Computed values

| Crystal | Space group | Case | observed | Theory | Remark | Result |
|---|---|---|---|---|---|---|
| Hf2TiZrN4 | P2/m | on the lattice of Hf2TiNbN4 | - | HSE03 | - | density of states within about 0.2 eV of the Fermi level 0.323 states/eV per atom |
| intermetallic TiTa₄ | R3̄m | -2.4% (0001) biaxial strain | - | DFT (PBEsol) | - | density of states within about 0.2 eV of the Fermi level 1.554 states/eV per atom; energy relative to the unstrained cell 19.36 meV/atom; mean in-plane stress, positive in tension -7.059 GPa |
| SrCaIr₂Fe₂Si₄ | C222 | lattice fixed to that of SrCaIr₂Fe₂Ge₄ | - | MS-B86bl | - | density of states within about 0.2 eV of the Fermi level 0.617 states/eV per atom |
| ZrSn₂Se₄Te₂ | P3m1 | +1.5% (0001) biaxial strain | - | r²SCAN+rVV10 | - | density of states within about 0.2 eV of the Fermi level 0.102 states/eV per atom |
| intermetallic TaPd₂ | Immm | - | - | DFT (r2SCAN) | - | density of states within about 0.2 eV of the Fermi level 0.557 states/eV per atom; mean Fermi velocity 5.415 10⁵ m/s |
| intermetallic V₂TaSn | Cmcm | - | - | BLYP | - | density of states within about 0.2 eV of the Fermi level 0.878 states/eV per atom |
| trigonal barium silicide | - | - | - | DFT (r2SCAN) | - | density of states within about 0.2 eV of the Fermi level 0.284 states/eV per atom; mean Fermi velocity 5.647 10⁵ m/s |
| PtIn2 | Fm-3m | +2.25% uniaxial strain along [110], other dimensions held | - | DFT (r2SCAN) | - | density of states within about 0.2 eV of the Fermi level 0.370 states/eV per atom; mean Fermi velocity 11.67 10⁵ m/s; energy relative to the unstrained cell 5.305 meV/atom; uniaxial stress, positive in tension 3.312 GPa |
| intermetallic Hf₂MoIn | P4/mmm | P = 4 GPa | - | hybrid DFT (HSE06) | - | density of states within about 0.2 eV of the Fermi level 0.377 states/eV per atom; mean Fermi velocity 5.262 10⁵ m/s |
| MoTaW4 | Cmmm | - | - | LAK | - | density of states within about 0.2 eV of the Fermi level 0.340 states/eV per atom |
| Ni2Ge | P63/mmc | +1% biaxial strain in the (11-20) plane | - | DFT-LDA | - | density of states within about 0.2 eV of the Fermi level 0.618 states/eV per atom; energy relative to the unstrained cell 2.130 meV/atom; mean in-plane stress, positive in tension 2.642 GPa |
| PtPO₂F₆ | Cmmm | - | - | r²SCAN+D3(BJ) | - | density of states within about 0.2 eV of the Fermi level 0.383 states/eV per atom; spin polarisation near the Fermi level -96.85 %; largest spin moment on one atom 0.393 μB |
| Sc₂GeO₄ | R3̄m | - | - | optB86b-vdW | - | density of states within about 0.2 eV of the Fermi level 0.309 states/eV per atom |
| In (indium metal) | Cmcm | - | - | GAM | doubtful: it relaxed to a cell whose proportions differ from the given one's by over 8% | density of states within about 0.2 eV of the Fermi level 0.492 states/eV per atom; mean Fermi velocity 13.91 10⁵ m/s; energy relative to the I4/mmm structure 1.75 meV/atom |
| intermetallic Ti₃Mo₂ | R3̄m | - | - | optB88-vdW | - | density of states within about 0.2 eV of the Fermi level 1.329 states/eV per atom |
| CsCl-type iron monosilicide | - | -2% (110) biaxial strain | - | TM | doubtful: the average over energy may be far from the value at the Fermi level itself, and can even change the other way | density of states within about 0.2 eV of the Fermi level 0.269 states/eV per atom |
| titanium platinum nitride Ti₃PtN | Pm3̄m | - | - | hybrid DFT (HSE06) | - | density of states within about 0.2 eV of the Fermi level 0.274 states/eV per atom; shear modulus (Hill average) 131.2 GPa; Young's modulus (Hill average) 330.0 GPa; elastic constant C11 448.0 GPa; elastic constant C12 117.3 GPa; elastic constant C44 112.3 GPa |
| strontium lanthanum oxide SrLaO₄ | Cm | +0.75% (100) biaxial strain | - | DFT (r2SCAN) | doubtful: the average over energy may be far from the value at the Fermi level itself, and can even change the other way | density of states within about 0.2 eV of the Fermi level 1.159 states/eV per atom |
| barium gold antimonide Ba₂AuSb | P4/mmm | lattice fixed to that of Sr₂AuSb | - | DFT-LDA | - | density of states within about 0.2 eV of the Fermi level 0.347 states/eV per atom; mean Fermi velocity 5.149 10⁵ m/s |
| In2NAs | P-4m2 | -1.6% biaxial strain in the (001) plane | - | DFT (r2SCAN) | - | density of states within about 0.2 eV of the Fermi level 0.191 states/eV per atom; mean Fermi velocity 3.050 10⁵ m/s; energy relative to the unstrained cell 3.639 meV/atom; mean in-plane stress, positive in tension -1.597 GPa |
| Cu2Sb-type MnAlGe | P4/nmm | at 10 GPa | MnAlGe (P4/nmm) at ambient pressure: ordered moment = 1.4 μB (powder, for Mn, neutron diffraction) | r²SCAN+rVV10 | - | density of states within about 0.2 eV of the Fermi level 0.287 states/eV per atom; spin polarisation near the Fermi level 34.21 %; largest spin moment on one atom 2.347 μB |
| Ni6Cu2C | Fm-3m | on the lattice of Ni6Zn2C | - | DFT-LDA | - | density of states within about 0.2 eV of the Fermi level 1.003 states/eV per atom |
| Ta3Pb | P4/mmm | - | - | GAM | - | density of states within about 0.2 eV of the Fermi level 0.570 states/eV per atom; mean Fermi velocity 4.110 10⁵ m/s |
| GeSn | P6̄m2 | - | - | HLE17 | - | density of states within about 0.2 eV of the Fermi level 0.030 states/eV per atom |
| intermetallic YAg₂Zn₂ | I4/mmm | +2.4% biaxial (110) strain at constant perpendicular cell length | - | r²SCAN+D3(BJ)-ATM+SOC | - | density of states within about 0.2 eV of the Fermi level 0.507 states/eV per atom |
| niobium nitride Nb₄N₅ | I4/m | [100] axis strained by +1.5%, remaining dimensions unchanged | - | BLYP | - | density of states within about 0.2 eV of the Fermi level 0.241 states/eV per atom |
| W₂SiGe₃ | Amm2 | - | - | DFT-LDA | - | density of states within about 0.2 eV of the Fermi level 0.231 states/eV per atom |
| tungsten vanadium oxide WVO₄ | Imm2 | - | - | DFT (PBEsol) | - | density of states within about 0.2 eV of the Fermi level 0.417 states/eV per atom; spin polarisation near the Fermi level -23.18 %; shear modulus (Hill average) 25.09 GPa; Young's modulus (Hill average) 70.24 GPa; largest spin moment on one atom 1.301 μB; Poisson's ratio (Hill average) 0.400 |
| LaV₂Si₂C | P4/mmm | lattice fixed to that of LaMo₂Si₂C | - | r²SCAN+SOC | - | density of states within about 0.2 eV of the Fermi level 0.660 states/eV per atom |
| zirconium nickel phosphide ZrNi₂P₂ | I4/mmm | +1% (100) biaxial strain | - | DFT (PBEsol) | - | density of states within about 0.2 eV of the Fermi level 0.407 states/eV per atom; energy relative to the unstrained cell 2.810 meV/atom; mean in-plane stress, positive in tension 3.299 GPa |
| barium gold indium germanide BaAuInGe₂ | I4̄m2 | - | - | LAK | - | density of states within about 0.2 eV of the Fermi level 0.236 states/eV per atom |
| Ti₆SiSn₂ | P6̄2m | - | - | HSE12s | - | density of states within about 0.2 eV of the Fermi level 0.395 states/eV per atom |